- ScVNO in R3m, rhombohedral: PBE (remark: doubtful) theoretical energy band gap 0.00 eV
- MoSe2, sheet: HSE06 theoretical energy band gap 1.91 eV
- ordered Zr0.5Ti0.5O2 in I-4m2, tetragonal, (100) facet, slab thickness = 3.9 Å: HSE03 theoretical energy band gap 5.02 eV [observed: bulk Zr0.5Ti0.5O2 (alloy, Pbcn): band gap = 3.65 eV (diffuse reflectance at room temperature)]
- orthorhombic CaF2, (001) facet, slab thickness = 10.4 Å: PBE0@PBE theoretical energy band gap 9.27 eV [observed: bulk CaF2 (fluorite, Fm-3m): band gap = 12.0 eV]
- MoNiSi in F-43m, cubic, (110) facet, slab thickness = 3.9 Å: PBEsol theoretical energy band gap 0.00 eV
- antifluorite Ir2P, (111) facet, slab thickness = 12.9 Å: PBE theoretical energy band gap 0.00 eV
- rutile TiO2 in P42/mnm: HSE06 theoretical energy band gap 3.36 eV [observed: band gap = 3.0 eV (rutile, direct)]
- YSc4N5 in I4/m, tetragonal, (001) facet, slab thickness = 9.1 Å: PBEsol (remark: doubtful: the gap is so narrow that the bands may be crossed or inverted) theoretical energy band gap 0.05 eV
- Ti4Al2CN in P-3m1, (10-10) surface, 5.2 Å film: LDA theoretical energy band gap 0.00 eV
- TaWMo, (100)-oriented film, ~8 Å thick, indexed on the ordered crystal's axes, outermost Mo replaced by Re: WC theoretical energy band gap 0.00 eV
- LaCoSi in P4/nmm, tetragonal, (100) facet, slab thickness = 10.0 Å: LDA theoretical energy band gap 0.00 eV
- alpha-GeSe, nanosheet, N = 3 layers: HSE06@PBE theoretical energy band gap 1.40 eV [observed: GeSe (Pnma): band gap = 1.26 eV (nanostructure, 4 layers, diffuse reflectance)]
- half-Heusler TiCoSb: WC theoretical energy band gap 1.08 eV
- LiAgTe in F-43m, (110) surface, 6.9 Å film: HSE06@PBE theoretical energy band gap 1.40 eV
- Ga3AlIn2Sb6 in Cm: PBEsol theoretical energy band gap 0.00 eV
- MgZnSe2 in P3m1, (11-20) surface, 6.2 Å film: PBE+D3(BJ) theoretical energy band gap 2.47 eV